Zn₂Cd₂CaTe₅ in R3m, -1.5% uniaxial strain along [0001]; DFT-r2SCAN; computed smallest direct gap: 1.200 eV
dolomite-type BaB₂SnO₆, -1% biaxial strain in the (0001) plane; DFT-r2SCAN; strain normal to the (0001) plane: 1.552 %
WRb₂OCl₅ in I4mm, -0.75% uniaxial strain along [001]; DFT-PBEsol; density of states within about 0.2 eV of the Fermi level: 0.418 states/eV per atom; energy relative to the unstrained cell: 0.088 meV/atom; uniaxial stress, positive in tension: -0.113 GPa
CuSi in Immm; DFT-PBEsol (remark: without LO-TO splitting); highest zone-center phonon: 417 cm-1
Al₂B₃N₅ in I-4m2, -2% biaxial strain in the (100) plane; PET-MAD-S 1.6 (machine-learned potential); energy relative to the unstrained cell: 14.82 meV/atom; mean in-plane stress, positive in tension: -16.24 GPa
CuKCs₂F₆ double perovskite, -2.4% biaxial strain in the (111) plane, other dimensions held; HSE12; magnetic moment: 0.20 μB/atom
CsScGeBr3Cl3 in P1; MVS (remark: doubtful); hole mass (harmonic mean over directions): 7.189 m_e
TaTi₃O in Pm-3m; vdW-DF-cx; volume: 14.2 Å³/atom
M'-TaYO₄, -1.5% biaxial strain in the (010) plane, other dimensions held; DD-PBE0; computed band gap: 6.24 eV [measured: TaYO4 (P2/c): optical gap = 5.1 eV (at an unstated temperature, from absorption and luminescence, on a powder)]
GeSi₄ in I-4m2; BLYP (remark: without LO-TO splitting); highest zone-center phonon: 470 cm-1
CsLiSnBr6 in P312; DFT-PBEsol; static dielectric constant: 6.7
AlAu₂ in P-62m; DFT-PBEsol; density of states within about 0.2 eV of the Fermi level: 0.333 states/eV per atom